{"compound": "orthorhombic TiMoAl₄", "space_group": "Amm2", "system": "V_Ti (q = 0) defect, under -1% of biaxial strain in the (010) plane (on the ordered crystal's own axes), 36-atom cell", "method": "DFT (LDA)", "electronic density of states near the Fermi level (within about 0.4 eV) [states/eV per atom]": 0.600}
{"compound": "monoclinic Mg₂Zn₃SeTe₄", "space_group": "Cm", "system": "V_Mg (q = 0) defect (next to 4 Te), 30-atom cell, from the pure elements", "method": "PET-OMat-S (machine-learned potential)", "formation energy E_f [eV]": 3.0}
{"compound": "hexagonal NbSSe", "space_group": "P6₃mc", "system": "2D form, 3 layers", "method": "DFT-PBE", "electronic density of states near the Fermi level (within about 0.2 eV) [states/eV per atom]": 0.902}
{"compound": "TiNb4AlC2", "space_group": "P-6m2", "method": "PET-OMAD-S (machine-learned potential)", "polycrystalline shear modulus in the Voigt-Reuss-Hill approximation [GPa]": 78.39, "Hill-averaged Young's modulus [GPa]": 201.8, "stiffness matrix element C11 [GPa]": 279.8, "stiffness matrix element C12 [GPa]": 105.6, "stiffness matrix element C13 [GPa]": 90.14, "stiffness matrix element C33 [GPa]": 289.2}
{"compound": "(112̄0)-oriented CuPt-type PtAg surface", "system": "6.9 Å film", "method": "DFT-PBEsol", "mean nearest-neighbour distance [angstrom]": 2.683, "extent of the slab's atomic coordinates along the surface normal [angstrom]": 5.662, "shortest interatomic distance d_min [angstrom]": 2.575}
{"compound": "monoclinic YInGa₄Al₂N₈", "space_group": "Cm", "method": "DFT-HSE06", "theoretical VBM–CBM gap [eV]": 2.9}
{"compound": "orthorhombic CoCuAl₂", "space_group": "Cmmm", "method": "MACE-MPA-0 (machine-learned potential)", "E_f [eV per atom]": -0.2}
{"compound": "triclinic InGa₃Al₂P₂As₄", "space_group": "P1", "system": "P_As (q = 0) defect (site 4 of 8), 24-atom cell", "method": "DFT-r2SCAN", "theoretical largest gap near EF [eV]": 1.544, "theoretical E_gap (HOMO-LUMO) [eV]": 1.544}
{"compound": "rhombohedral ScTiN₂", "space_group": "R3̄m", "system": "V_Sc (q = 0) defect, 28-atom cell", "method": "DFT-PBE", "electronic density of states near the Fermi level (within about 0.4 eV) [states/eV per atom]": 0.239}
{"compound": "monoclinic LiYO2", "space_group": "P21/c", "system": "(010) surface, 6.1 Å film", "method": "DFT-PBEsol", "valence band maximum below the vacuum level [eV]": 4.6}
{"compound": "(112̄0)-oriented rhombohedral InGaMgO₄ surface", "space_group": "R3m", "system": "8.4 Å film", "method": "DFT-PBE", "CBM depth below vacuum [eV]": 4.0}
{"compound": "CdI2-type magnesium bromide", "system": "Se_Br defect, under -0.5% of biaxial strain in the (0001) plane, 1 in 18", "method": "DFT (LDA)", "remark": "doubtful: it includes the strain energy of another functional's geometry", "substitution energy E_sub [eV]": 3.0}
{"compound": "Ta2NbWAl12", "space_group": "Pmmm", "system": "Ge substituting for Al (site 1 of 6), 1 in 24", "method": "DFT-PBEsol", "lattice parameter along the a axis [angstrom]": 3.855, "unit-cell parameter b [angstrom]": 7.570, "unit cell dimension c [angstrom]": 8.464, "avg. dopant–NN distance (12 neighbors) [angstrom]": 2.781, "relative change in volume per atom [%]": 0.213}
{"compound": "monoclinic Al₅PAs₂Sb₂", "space_group": "Cm", "system": "As_Al (q = 0) defect (next to 3 As and 1 Sb), 30-atom cell, from the pure elements", "method": "PET-OMAD-S (machine-learned potential)", "formation energy E_f [eV]": 1.9}
{"compound": "rock-salt sodium hydride", "observed": "volume 14.53 Å³/atom (diffraction)", "method": "DFT-r2SCAN", "cell volume per atom [Å3/atom]": 14}
{"compound": "cubic LiMgPdHg", "space_group": "F4̄3m", "system": "Au_Hg defect, 1 in 8", "method": "DFT-PBE", "electronic density of states near the Fermi level (within about 0.4 eV) [states/eV per atom]": 0.342}
{"compound": "trigonal TaMo₇N₈", "space_group": "P3m1", "method": "DFT-PBE", "lattice parameter along the a axis [angstrom]": 5.761, "unit cell dimension c [angstrom]": 5.693}
{"compound": "spinel ZnIn2O4", "space_group": "Fd-3m", "system": "neutral In vacancy, 28-atom cell", "method": "DFT-PBE", "total magnetic moment per cell [μ_B]": 3, "highest spin moment of any atom [μ_B]": 0.371}
{"compound": "rhombohedral InAlAsBi", "space_group": "R3m", "system": "Ge_As defect, 1 in 7", "method": "DFT-r2SCAN", "substitution energy E_sub [eV]": 1.3}
{"compound": "rhombohedral Ge₃Si₃N₈", "space_group": "R3", "system": "C_N defect (next to 3 Si), 1 in 16", "method": "DFT-PBE", "total magnetic moment per cell [μ_B]": 0.999, "highest spin moment of any atom [μ_B]": 0.341}
{"compound": "(112̄0)-oriented trigonal CuFeOSe surface", "space_group": "P3m1", "system": "7.0 Å film", "method": "revPBE", "remark": "not the ground state", "E_vac − EF [eV]": 4.9}
{"compound": "(101̄0)-oriented rhombohedral PbCdS₂ surface", "space_group": "R3̄m", "system": "4.6 Å film", "method": "PBE+D3(BJ)", "remark": "doubtful: it includes the strain energy of another functional's geometry", "specific surface energy [J m⁻²]": 0.5}
{"compound": "rhombohedral SrCaPt₃O₈", "space_group": "R3m", "method": "DFT-PBE", "cell volume per atom [Å3/atom]": 14}
{"compound": "trigonal Fe₃CoPtNi", "space_group": "P3m1", "method": "EAM (force field)", "bulk modulus [GPa]": 209}
{"compound": "(110)-oriented double perovskite Cs₂AgInF₆ surface", "system": "6.4 Å film", "method": "DFT-PBEsol", "mean nearest-neighbour distance [angstrom]": 2.278, "extent of the slab's atomic coordinates along the surface normal [angstrom]": 5.628, "shortest interatomic distance d_min [angstrom]": 2.017}
{"compound": "Mg3CdZn2Se6", "space_group": "P3m1", "system": "neutral Mg vacancy (site 2 of 3), 36-atom cell", "method": "DFT-PBEsol", "remark": "doubtful: the moment doesn't fit the electron count, so bands are partly filled on this k-mesh", "total magnetic moment per cell [μ_B]": 1.556, "highest spin moment of any atom [μ_B]": 0.236}
{"compound": "cubic B₄P₃N", "space_group": "Pm3̄m", "method": "DFT-PBE", "theoretical VBM–CBM gap [eV]": 0.0}
{"compound": "rhombohedral CoSnCl₆", "space_group": "R3", "system": "2D form, 2 layers", "method": "DFT (LDA)", "E_vac − EF [eV]": 6.4}
{"compound": "(111)-oriented fcc nickel surface", "system": "12.2 Å film", "observed": "Ni (Fm-3m): mean surface energy 2.28 J/m² (crystal-vapor)", "method": "WC", "remark": "doubtful: it includes the strain energy of another functional's geometry", "specific surface energy [J m⁻²]": 2.3}
{"compound": "monoclinic NbMoSe₄", "space_group": "Cm", "system": "2D form, 1 layer", "method": "vdW-DF-cx", "electronic density of states near the Fermi level (within about 0.2 eV) [states/eV per atom]": 0.662}
{"compound": "zinc-blende indium nitride", "observed": "band gap 0.61 eV (zincblende, direct)", "method": "DFT-HSE06", "theoretical VBM–CBM gap [eV]": 0.5}
{"compound": "PdNiSi2", "space_group": "P21", "system": "(001) surface, 9.3 Å film", "method": "DFT-r2SCAN", "E_vac − EF [eV]": 4.5}